First-principles data

Compound  Symmetry  System  Theory  Remark  Result  measured
AgCu2Br3  I-4m2  -  GFN1-xTB (tight binding)  -  hole effective mass (harmonic mean over directions) 2.583 mₑ; shear modulus (VRH average) 8.59 GPa; Hill-averaged Young's modulus 24.27 GPa; stiffness matrix element C11 59.49 GPa; stiffness matrix element C12 34.19 GPa  -
c-BAs  -  -  r2SCAN  -  static relative permittivity 9.4  -
Heusler MnNi2Ge  Fm-3m  at 7.5 GPa  PBE  -  length of lattice vector a 5.726 Å; crystal density 8.667 g/cm³; mean nearest-neighbor separation 2.479 Å; minimum first-shell coordination distance d_min of Ge 2.479 Å; largest Ge–ligand distance in the first coordination shell 2.479 Å; volume change -4.142 %  MnNi2Ge (L2_1 Heusler, cubic, Fm-3m) at ambient pressure: a = 5.822 Å (300 K, x-ray diffraction)
cubic WO3  -  -  PBEsol  without LO-TO splitting  ω_max(Γ) 581 1/cm  -
CaAl2  P6/mmm  started as P6/mmm  PET-MAD-S 1.6 (machine-learned potential)  -  lowest zone-centre optic mode frequency (negative when imaginary) 138.5 1/cm  -
ordered Sn0.5Si0.5O2  F-43m  on the lattice of GeSiO4  revPBE  -  calculated energy gap 4.99 eV  -
Co3ZnN  Pm-3m  -  MACE-MPA-0 (machine-learned potential)  -  lowest zone-centre optic mode frequency (negative when imaginary) 104.6 1/cm  -
ordered Sn0.5Si0.25Ge0.25O2  Pmmm  -0.5% uniaxial strain along [100]  rigid-ion Morse (force field)  -  strain energy per atom 0.302 meV atom⁻¹; axial stress under uniaxial loading (tensile positive) -1.855 GPa  -
rock-salt AgCl  Fm-3m  +3% shear strain between [001] and [110]  HSE06@PBE  -  calculated energy gap 2.34 eV  unstrained AgCl (rock-salt, Fm-3m): band gap = 3.3 eV (indirect)
Si4C3Ge  P-43m  -  r2SCAN  -  V/N 12.7 Å³/atom  -
Fe  Fm-3m  -  r2SCAN  doubtful  incompressibility 319 GPa  Fe (bcc, Im-3m): bulk modulus = 172 GPa
ordered Hf0.25Ti0.75Si  Pm  -1% biaxial strain in the (001) plane  PET-OMat-S (machine-learned potential)  -  V/N 15.4 Å³/atom  -
RuAsP  Pmn21  -0.75% uniaxial strain along [001]  HSE06  -  calculated smallest direct gap 1.541 eV  -
TiTaVSi6  P2  -3% biaxial strain in the (001) plane, other dimensions held  SCAN  -  density of electronic states g(E) within roughly 0.2 eV on either side of the Fermi level 0.246 states/eV per atom; strain energy per atom 41.00 meV atom⁻¹; mean biaxial stress (tension positive) -16.86 GPa  -
SnSi2  I-4m2  -  GFN1-xTB (tight binding)  -  V/N 25.1 Å³/atom  -
Ti2PtCo  P4/mmm  -  RPBE  -  V/N 14.9 Å³/atom  -
GaAlNP  Pmm2  -  rev-vdW-DF2  -  V/N 15.3 Å³/atom  -
Ti2VMoN4  Cm  +2.4% biaxial strain in the (010) plane  PBE  -  V/N 9.9 Å³/atom  -
ordered PbZr0.5Ti0.5O3  P4mm  -  PBE+U  -  hole effective mass (harmonic mean over directions) 0.564 mₑ  -
CaCr2As2O10  Fddd  -  PBE+U  -  ΔHf -2.07 eV per atom  -
ordered GaTe0.25Se0.5S0.25  P3m1  -2.4% biaxial strain in the (0001) plane  PBE+D3(BJ)  -  V/N 24.2 Å³/atom  -
VCl3  -  sheet  LDA  not the ground state  work function Φ 5.85 eV  -
ZnSnPAs  I212121  -2% biaxial strain in the (001) plane  PET-MAD-S 1.6 (machine-learned potential)  -  strain energy per atom 5.431 meV atom⁻¹; mean biaxial stress (tension positive) -1.902 GPa  -
BaSnO2  P4/nmm  -  vdW-DF-C09  -  V/N 19.1 Å³/atom  -
RhNiCuAl3  P4mm  -  r2SCAN  doubtful: it includes the strain energy of another functional's geometry  ΔHf -0.68 eV per atom  -
ordered Ba0.5Sr0.5RuO3  Amm2  +1.2% biaxial strain in the (001) plane  PBE  -  calculated energy gap 0.00 eV  -
NiSe2  Pa-3  -1.5% biaxial strain in the (111) plane  PET-OMat-S (machine-learned potential)  -  V/N 17.3 Å³/atom  unstrained NiSe2 (Pa-3): volume = 17.67 Å³/atom (diffraction)
WMo2S4TeSe  -  sheet  PBE0@PBE  -  calculated energy gap 2.92 eV  -
Ba2Bi2O5  P21/c  -2.4% biaxial strain in the (001) plane  CHGNet 0.3.0 (machine-learned potential)  -  strain energy per atom 4.928 meV atom⁻¹; mean biaxial stress (tension positive) -1.650 GPa  -
ordered Sn0.5Ge0.5Te  R3m  -  PBE  -  length of lattice vector a 4.370 Å; lattice constant c 22.18 Å; crystal density 6.065 g/cm³; mean nearest-neighbor separation 2.977 Å  -
B2NP  Cmm2  -  GFN1-xTB (tight binding)  doubtful  hole effective mass (harmonic mean over directions) 0.494 mₑ  -
In2CO  P3m1  -  SevenNet-l3i5 (machine-learned potential)  -  incompressibility 94 GPa  -